First-principles data

Formula & Space group & Case & experiment & Theory & Remark & Result \\
\hline
BiNS2F6 & Cmmm & +1.5% shear strain between [100] and [010] & - & PBEsol+D3 & doubtful & electron effective mass 1.32 electron masses \\
Ca2 Co1 Cu2 O2 S2 & No. 139 & in the Sr$_2$Cu$_2$CoO$_2$S$_2$ lattice & - & DFT-PBEsol & - & magnetic moment 0.2 μB per atom \\
C$_4$H$_4$N$_6$S$_5$ & No. 14 & - & - & rVV10 & - & hole mass (harmonic mean over directions) 1.787 m_e; shear modulus (Hill average) 14.12 GPa; Young's modulus (Hill average) 35.19 GPa; Poisson's ratio (Hill average) 0.246 \\
Bi1 S1 Sc2 & No. 166 & - & - & DFT-HSE06 & - & elastic Debye temperature 328.8 K \\
GaB3N2P2 & - & sheet & - & vdW-DF3-opt2 & doubtful & ionization energy 5.4 eV \\
Ba4O3 & R-3m & - & - & MACE-MPA-0 (machine-learned potential) & - & shear modulus (Hill average) 13.51 GPa; Young's modulus (Hill average) 35.56 GPa; elastic constant C11 66.80 GPa; elastic constant C12 25.00 GPa; elastic constant C13 14.41 GPa; elastic constant C33 53.12 GPa \\
Cs3RhF6 & Fm-3m & - & - & TM & - & calculated band gap 2.6 eV \\
Ti5In2 & C2/m & -2% uniaxial strain along [001] & - & DFT-r2SCAN & - & volume 18 Å³ per atom \\
Al2 Ga4 N5 P1 & No. 8 & pressurized to 4 GPa & - & DFT-HSE06 & - & onset of strong absorption (10 per μm) 4.284 eV; reflectance at 589 nm 17.54 %; refractive index at 589 nm 2.442; extinction coefficient at 589 nm 0.005; refractive index at 193 nm 3.016; extinction coefficient at 193 nm 1.134 \\
Ag3 Ga2 S6 Tl1 & No. 82 & in the Ag$_3$TlGa$_2$Se$_6$ lattice & - & DFT-HSE06 & - & calculated band gap 1.2 eV \\
Ag1 La5 S8 & No. 82 & -0.8% biaxial strain parallel to (100) & - & DFT-PBEsol & doubtful & hole mass (harmonic mean over directions) 1.096 m_e \\
C4H12CdI2N4S4 & Fdd2 & - & - & rVV10 & - & formation energy -0.3 eV per atom \\
F2 I2 Rb2 Sr1 & No. 139 & in the Rb$_2$CaF$_2$I$_2$ lattice & - & SevenNet-0 (machine-learned potential) & - & elastic constant C44 5.89 GPa; Poisson's ratio (Hill average) 0.290; longitudinal speed of sound in a polycrystal 3.003 km/s; transverse speed of sound in a polycrystal 1.635 km/s; elastic Debye temperature 171.6 K \\
inverse perovskite Sr$_3$GeO & No. 62 & [010] axis strained by +2.4%, remaining dimensions unchanged & - & DFT-r2SCAN & - & calculated smallest direct gap 0.576 eV \\
ZnIn3AsTe4 & P1 & P1 order with 50% unlike pairs & - & DFT-HSE06 & - & lattice constant a 6.202 Å; lattice constant b 7.572 Å; lattice constant c 7.594 Å; density 5.561 g/cm³; mean distance to the nearest neighbour 2.639 Å \\
tetragonal SrMoO$_4$ & - & - & volume = 14.59 Å³/atom (diffraction) & rVV10 & - & volume 15 Å³ per atom \\